DFT results

We ran r2SCAN+D4 on SiHF3 in Pnma and found that its net magnetic moment is 0.00 μB/atom.

We ran r2SCAN+U on rhombohedral strontium manganese technetium oxide SrMnTc2O6 in R3, rhombohedral and found that its largest atomic moment is 4.24 μB and its magnetisation is 0.49 T.

When tetragonal mercury bromide HgBr in I4/mmm, tetragonal is calculated with r2SCAN+D4, the net magnetic moment is 0.00 μB/atom.

When beta-V2N in P-31m, trigonal is calculated with PBE, the bulk modulus is 267 GPa.

When BaFeO3 in R3m is calculated with PBE+U, the density is 5.92 g/cm³. In the lab, BaFeO3 (perovskite type) shows a density of 6.303 g/cm³ (X-ray cell volume).

When trigonal Cl3 O3 Sc2 Tl1 in P-3m1, trigonal is calculated with r2SCAN+rVV10, the volume is 17.1 Å³/atom.

We ran r²SCAN on Ta2WSi6 in C222 and found that its net magnetic moment is 0.00 μB/atom.

We ran r²SCAN on orthorhombic vanadium molybdenum boride VMoB2 in Amm2, orthorhombic and found that its density is 7.25 g/cm³, its energy above competing phases is -16 meV/atom, its cohesive energy is 6.41 eV/atom and its states at Fermi level is 0.44 per eV per atom.

We ran r²SCAN on tetragonal manganese chromium oxide MnCr2O6 in P42/mnm, tetragonal and found that its density is 5.03 g/cm³, its energy above competing phases is 17 meV/atom, its cohesive energy is 5.14 eV/atom and its states at Fermi level is 0.13 per eV per atom.

When cubic intermetallic Lu6Co6Ni16Al in Fm-3m, cubic is calculated with PBEsol, the net magnetic moment is 0.36 μB/atom.

When cubic perovskite TlCdF3 is calculated with HSEsol, the net magnetic moment is 0.00 μB/atom.

When Fe5Rh7Sn4 in I222 is calculated with PBE, the largest atomic moment is 3.06 μB, the magnetisation is 0.80 T, the size of the spin polarisation at Fermi level is 33 % and the lead of parallel spins over the best other order is 47 meV per magnetic atom.

When cubic manganese scandium oxide Mn2Sc2O7 in Fd-3m, cubic is calculated with r²SCAN (remark: the magnetic order is undecided), the largest atomic moment is 2.53 μB and the magnetisation is 0.64 T.

When trigonal C3 Sb1 in P-3m1, trigonal is calculated with HSE06, the computed band gap is 0.00 eV.

When chalcopyrite MnSiP2 is calculated with HSE06, the computed least direct gap is 2.28 eV.

When rhombohedral C1 Cd1 N2 in R-3m, rhombohedral is calculated with HSE06, the computed band gap is 3.65 eV.

We ran HSE06 on GaAl4As5 in Cc and found that its computed least direct gap is 2.23 eV.

We ran r²SCAN on rhombohedral sodium lithium tantalum oxide NaLiTa2O6 in R3, rhombohedral (no spin) and found that its shear modulus is 42 GPa and its Young's modulus is 109 GPa.

When MgZn2P2 in I41/acd is calculated with HSEsol, the volume is 19.0 Å³/atom.

We ran r2SCAN+rVV10 on Cs2AgBi in Cmcm and found that its computed band gap is 1.24 eV.

When orthorhombic manganese iron boride MnFe3B in Cmcm, orthorhombic is calculated with r²SCAN, the net magnetic moment is 0.02 μB/atom.

We ran r²SCAN on TiAl in Pmma and found that its density is 3.84 g/cm³, its energy above competing phases is 26 meV/atom, its cohesive energy is 4.56 eV/atom and its states at Fermi level is 0.47 per eV per atom. Measurements on TiAl (L1_0, P4/mmm) find a cohesive energy of 4.51 eV per atom. Measurements on TiAl (P4/mmm) find a density of 3.9 g/cm³.

When TaNbN2 in P-6m2 is calculated with r²SCAN, the density is 11.58 g/cm³, the energy above competing phases is 8 meV/atom, the cohesive energy is 7.33 eV/atom and the states at Fermi level is 0.04 per eV per atom.

We ran PBEsol on C15 NpOs2 and found that its PBEsol gap of the bands other than f, at the valence in the Hubbard-I limit is 0.0 eV.

We ran r2SCAN+rVV10 on cubic CsHgCl3 in Pm-3m, cubic and found that its bulk modulus is 37 GPa.

We ran HSE06 on hexagonal potassium thallium silver sulfide KTl2Ag3S3 in P63/mmc, hexagonal and found that its computed least direct gap is 0.95 eV.

When tetragonal Be1 Cu2 Se4 Si1 in I-4, tetragonal is calculated with HSE06, the computed band gap is 2.37 eV.

When Ni3Fe3O8 in C2/m is calculated with r²SCAN, the net magnetic moment is 0.14 μB/atom.

When La7Ni3 in P63mc is calculated with PBE, the volume is 28.7 Å³/atom. Experimentally, it has a volume of 28.83 Å³/atom (diffraction).

We ran PBEsol on LaAlF6 in R-3m and found that its net magnetic moment is 0.00 μB/atom.

We ran r2SCAN with spin-orbit coupling on CaCuP in P63/mmc and found that its spin splitting at the valence edge in r2SCAN is 0.000 meV, its Rashba coefficient of the valence edge in r2SCAN is 0.00 eV Å, its spin splitting at the conduction edge in r2SCAN is 0.000 meV, its Rashba coefficient of the conduction edge in r2SCAN is 0.00 eV Å and its valley splitting of the valence edge in r2SCAN is 0.000 meV.

We ran HSE06 on orthorhombic S6 Si2 Sn1 in Fdd2, orthorhombic and found that its computed band gap is 3.35 eV.